With RPBE, we obtain for ordered Sc0.5In0.5N in C2/m, #12 (-2% biaxial strain in the (001) plane) a computed band gap Eg of 1.63 eV. Calculations on AlB7P8 in Pmm2, #25 (at 2 GPa) with rev-vdW-DF2 (remark: doubtful: the gap is so narrow that the bands may be crossed or inverted) yield a computed band gap Eg of 0.06 eV. With DFT (LDA), we obtain for layered Li2MnO3 (+1.6% uniaxial strain along [010]) a computed band gap Eg of 1.49 eV. As measured, unstrained Li2MnO3 (C2/m) has an optical gap of 2.03 eV (roughly, at an unstated temperature, from the optical absorption edge). With GLLB-SC, we obtain for ordered InP0.5As0.5 in P3m1, #156 a computed band gap Eg of 0.85 eV. With GW (G0W0 from PBE), we obtain for SrHfO3 in P4mm (at 10 GPa) a computed band gap Eg of 5.69 eV. Experiment gives SrHfO3 (cubic perovskite, Pm-3m) at ambient pressure a band gap of 6.1 eV. With DFT-HSE06, we obtain for zinc-blende gallium antimonide (on the lattice of AlSb) a computed band gap Eg of 0.21 eV. Measurements on unstrained GaSb (zincblende, F-43m) find a band gap of 0.7 eV (300 K). With PBE+D3(BJ), we obtain for SiO2 in P6222 (at 5 GPa) a computed band gap Eg of 5.75 eV. When SiO2 (amorphous, fused silica) at ambient pressure is measured, the band gap is 9.0 eV (298 K). With DFT-PBEsol, we obtain for MnFe5 in P-3m1, #164 (-1.5% biaxial strain in the (0001) plane) a computed band gap Eg of 0.00 eV. With DFT (LDA), we obtain for AgHgPS3 in Cc a computed band gap Eg of 1.04 eV. With DFT-PBEsol, we obtain for cubic perovskite cesium lead fluoride a computed band gap Eg of 2.63 eV. With DFT-PBE, we obtain for Tl3Br2I in P-6m2, #187 (-0.5% uniaxial strain along [0001]) a computed band gap Eg of 1.69 eV. Calculations on AgAu3O2 in R-3m, #166 with LDA (VWN) yield a computed band gap Eg of 0.76 eV.